When MoSeTe (P6̄m2) is calculated with LDA (remark: doubtful), the mean electron mass is 0.46 m_e.

When BP (P6̄m2) (+2% biaxial (0001) strain at constant perpendicular cell length) is calculated with rev-vdW-DF2, the mean electron mass is 0.35 m_e. When unstrained BP (zincblende, F-43m) is measured, the electron mass is 0.67 m_e (300 K).

When Pb₂FeNbO₆ (Fm3̄m) is calculated with r²SCAN, the net moment is 0.00 μB/atom.

We ran rev-vdW-DF2 on TiCl4 (P2/c) and found that its volume is 24.7 Å³/atom. In the lab, TiCl4 (P21/c) shows a volume of 29.62 Å³/atom (150 K, diffraction).

When hexagonal Laves phase TiFe₂ is calculated with GGA-PBEsol, the lattice constant a is 4.635 Å, the lattice constant c is 7.627 Å, the density is 7.470 g/cm³, the mean distance to the nearest neighbour is 2.425 Å, the shortest distance from Ti to its first shell of neighbours is 2.713 Å and the longest distance from Ti to its first shell of neighbours is 2.854 Å. In experiments on it, a = 4.77, c = 7.75 Å (C14).

We ran GGA-PBE on Cu₂PdSn (F4̄3m) and found that its energy of formation is -0.17 eV/atom.

We ran GGA-PBEsol on Y₂InN₃ (P3̄m1) (10 GPa) and found that its static permittivity is 35.8.

We ran GGA-PBEsol on AsTaS₄ (Cmmm) and found that its volume is 20.6 Å³/atom.

When thortveitite-type Mg₂As₂O₇ (-0.8% axial strain in the [100] direction) is calculated with HSE06@PBE, the calculated smallest direct gap is 5.160 eV.

We ran GGA-PBE on NiCu₂Zn (P4/mmm) and found that its lowest optical phonon at the zone centre (negative if imaginary) is 158.6 cm⁻¹.

When vacancy-ordered double perovskite Rb2SnBr6 (Fm-3m) (+3% biaxial strain in the (110) plane) is calculated with LDA, the energy relative to the unstrained cell is 7.813 meV/atom and the mean in-plane stress, positive in tension is 1.306 GPa.

When Fe₂Mn (I4/mmm) (-4.5% axial strain in the [110] direction) is calculated with MEAM (force field), the energy relative to the unstrained cell is 1.893 meV/atom and the uniaxial stress, positive in tension is -0.574 GPa.

We ran GGA-PBE on CeLiBi (F4̄3m) and found that its volume is 26.6 Å³/atom.

When zinc blende GaN (+2.4% biaxial (001) strain at constant perpendicular cell length) is calculated with GFN1-xTB (tight binding), the energy relative to the unstrained cell is 9.682 meV/atom and the mean in-plane stress, positive in tension is 4.720 GPa.

When Be₂Zn₂SeSTe₂ (P3m1) is calculated with HSE06@PBE, the calculated band gap is 1.88 eV.

We ran LDA on W₃PtS₅Se₃ (P3m1) and found that its density of states within about 0.4 eV of the Fermi level is 0.232 states/eV per atom.